* BiInSb2Te6 (C2), C2 order with 54% unlike pairs: PBEsol calculated band gap 0.00 eV
* Bi2Se2Te (R3m), +3% biaxial strain in the (0001) plane: evGW0@r2SCAN calculated band gap 0.52 eV [expt.: unstrained Bi2Se2Te (alloy, R-3m): band gap = 0.25 eV (ARPES at 10-80 K)]
* ZrMoCN (P3m1): PET-OMat-S (machine-learned potential) shear modulus (Hill average) 119.1 GPa, Young's modulus (Hill average) 309.8 GPa, elastic constant C11 426.3 GPa, elastic constant C12 147.0 GPa, elastic constant C13 152.3 GPa, elastic constant C33 596.8 GPa
* Ru3CoAgAl4 (Fmm2), +2.4% biaxial strain in the (001) plane: PBEsol spin polarisation near the Fermi level -34.09 %, largest spin moment on one atom 1.609 μB, energy relative to the unstrained cell 9.395 meV/atom, mean in-plane stress, positive in tension 4.640 GPa
* CuAsN2 (Fdd2), I-42d order: HSE06 calculated band gap 1.35 eV
* Ta<sub>4</sub>Au intermetallic (Fmmm): EAM (force field) (remark: doubtful: it relaxed to a cell whose proportions differ from the given one's by over 8%) bulk modulus 168 GPa
* Ag<sub>5</sub>BiO<sub>5</sub> (silver bismuth oxide) (C2/m), +1.6% isotropic strain within the (001) plane: MACE-MPA-0 (machine-learned potential) volume 15.3 Å³/atom
* In<sub>4</sub>BiAs<sub>2</sub>Sb (P-4m2): r2SCAN+D3(BJ) (remark: doubtful: it includes the strain energy of another functional's geometry) formation energy -0.21 eV/atom
* Ba<sub>4</sub>SiCl<sub>4</sub> (C2/m): PET-MAD-S 1.6 (machine-learned potential) (remark: without LO-TO splitting) highest zone-center phonon 244 cm-1
* Sc<sub>3</sub>Ag<sub>2</sub>In intermetallic (P4/mmm): r2SCAN volume 20.8 Å³/atom
* GaAl<sub>4</sub>BP<sub>6</sub> (Cm), +2% uniaxial deformation along [010]: PBEsol volume 19.0 Å³/atom
* Cd2Hg2Se3S (Pm): r2SCAN volume 28.4 Å³/atom
* CdHgZn<sub>2</sub>Te<sub>2</sub>Se<sub>2</sub> (P1), lattice fixed to that of MgHgZn<sub>2</sub>Te<sub>2</sub>Se<sub>2</sub>: HSE06 mean distance to the nearest neighbour 2.562 Å, mean distance from the Cd site to its 4 nearest neighbours 2.730 Å
* HfPdAgAl intermetallic (F-43m): HSE06 bulk modulus 146 GPa
* InGa<sub>3</sub>AsBi<sub>3</sub> (Amm2), lattice fixed to that of InGa<sub>3</sub>AsSb<sub>3</sub>: MN15 (remark: doubtful: the k-mesh, or the interpolation on it, may be too coarse) calculated band gap 0.95 eV
* TaNb3N4 (P21/m), at 3 GPa: SCAN density of states within about 0.4 eV of the Fermi level 0.365 states/eV per atom